Simulation summary

1. MgAl2Te4 (space group R-3m): r2SCAN+rVV10 mh* along the lightest direction 1.15 m_0, m*_DOS,h 5.75 m_0, VB1–VB2 splitting at the VBM 0.18 eV, smallest energy separation to the next band among states near the valence band maximum 0.00 eV, magnitude of the exchange splitting of the valence band edge 0.00 eV
2. Sc2ReOs3 (space group P63/mmc): PBEsol V/N 16.4 Å^3/atom
3. plumbous iodide (PbI2) (space group P4/nmm): rev-vdW-DF2 formation enthalpy -0.50 eV atom⁻¹ [expt.: PbI2 (P-3m1): formation enthalpy -175.48 kJ/mol (298 K)]
4. AcGaO (space group Cmcm): r2SCAN+rVV10, for the best-conducting or the mean polarisation energy of the lowest-lying plasmon mode for the most conducting or the mean polarization 1.40 eV
5. PbZrS3 (space group Pnma): r2SCAN theoretical density 5.58 g/cm³, formation energy with respect to competing phases 40 meV per atom, cohesive energy of the solid 4.79 eV atom⁻¹
6. SrLaAlSnO6 (space group R3): a calculation of effective masses (r2SCAN on HSE06's structure, without spin-orbit coupling) mh* along the lightest direction 1.76 m_0, maximum eigenvalue of the hole effective-mass tensor 1.76 m_0, VB1–VB2 splitting at the VBM 0.85 eV, minimum CB to CB+1 separation ΔE_min around the CBM 0.65 eV, smallest energy separation to the next band among states near the valence band maximum 0.43 eV
7. AlSnAsO6 (space group P312): r2SCAN magnetization M 0.00 Bohr magnetons per atom
8. KNaLuF5 (space group C2/m): r2SCAN+rVV10 computed bandgap 6.41 eV
9. PrDyO2Te (space group P4/nmm): r2SCAN V/N 20.5 Å^3/atom
10. Li2BiSe2Br (space group P-3m1): PBEsol formation enthalpy -0.99 eV atom⁻¹
11. Hg2InSe3I (space group P21): r2SCAN computed min. direct gap 0.91 eV
12. Sn2TeI2 (space group R-3m): a calculation of effective masses (r2SCAN on HSE06+D3's structure, without spin-orbit coupling) mh* along the lightest direction 0.19 m_0, maximum eigenvalue of the hole effective-mass tensor 0.56 m_0, m*_DOS,h 0.26 m_0, VB1–VB2 splitting at the VBM 1.85 eV, smallest energy separation to the next band among states near the valence band maximum 1.52 eV
13. Ba2PtH2O2 (space group I4/mmm): r2SCAN formation enthalpy -1.59 eV atom⁻¹
14. Ba2CaF6 (space group Immm): r2SCAN V/N 17.6 Å^3/atom
15. MgPdF4 (space group I-4): r2SCAN computed bandgap 1.12 eV
16. SmSI (space group R-3m): r2SCAN+rVV10 theoretical density 5.25 g/cm³, formation energy with respect to competing phases -6 meV per atom [expt.: density 5.27 g/cm³ (rhombohedral, X-ray density)]
17. PbFCl-type lanthanum oxide chloride: PBE0 Eg (PBE0) 6.44 eV
18. Mg2RhH6 (space group Fm-3m): isotropic Eliashberg theory in PBEsol Tc (isotropic Migdal–Eliashberg) 68.4 K
19. hafnium oxysulfide (HfOS) (space group P213): r2SCAN+rVV10 electron density-of-states effective mass 4.20 m_0, lightest principal electron mass 1.23 m_0, largest principal value of the conduction-band effective mass tensor 1.23 m_0, vertical energy gap from the conduction band edge to the next band up 0.10 eV, m*_DOS,h 2.45 m_0, mh* along the lightest direction 1.26 m_0
20. tin(IV) dichloride difluoride (SnCl2F2) (space group Cmce): r2SCAN+rVV10 highest zone-centre vibrational wavenumber excluding the longitudinal-optical (LO) shift 521 cm⁻¹, Raman shift of the strongest line from 120 to 400 cm⁻¹ 361 cm⁻¹, scattering efficiency S of the strongest band at Raman shifts from 120 to 400 cm⁻¹ 406.5 10⁻⁹ per cm and steradian, total Raman dS/dΩ (non-LO modes, 120–400 cm⁻¹) 426.9 10⁻⁹ per cm and steradian, area fraction of the most intense Raman band in the 120–400 cm⁻¹ range among all bands above 50 cm⁻¹ (excluding longitudinal modes) 55 %
21. bismuthinite (bismuth sulphide): r2SCAN+rVV10 V/N 25.1 Å^3/atom [expt.: volume 25.11 Å³/atom (diffraction)]
22. NaAsS2 (space group Fdd2): PBEsol (remark: without LO-TO splitting) highest optical phonon frequency at Γ 335 cm⁻¹
23. Cs3OCl (space group P63/mmc): HSE06 computed min. direct gap 3.19 eV
24. Ta2Pt2GaAl (space group R3m): HSE06 computed bandgap 1.43 eV
25. lutetium orthoniobate (LuNbO4) (space group I41/amd): HSE06 computed bandgap 5.64 eV
26. MgCoSi (space group P4/nmm): r2SCAN V/N 14.4 Å^3/atom
27. Pt2ZnGa (space group P4/mmm): r2SCAN theoretical density 15.09 g/cm³, formation energy with respect to competing phases 55 meV per atom, Fermi-level density of states 0.22 per eV per atom
28. Hg2GeS4 (space group P-42m): r2SCAN formation energy with respect to competing phases 27 meV per atom
29. K3OBr (space group P63/mmc): vdW-DF-cx magnetization M 0.00 Bohr magnetons per atom
30. lunar caustic (AgNO3) (space group R3c): r2SCAN magnetization M 0.00 Bohr magnetons per atom
31. In3P2SBr (space group Pmn21): HSE06 computed min. direct gap 1.74 eV
32. yttrium oxide bromide (YOBr) (space group P4/nmm): r2SCAN, of the electrons alone, at long wavelengths birefringence magnitude 0.137, n 1.989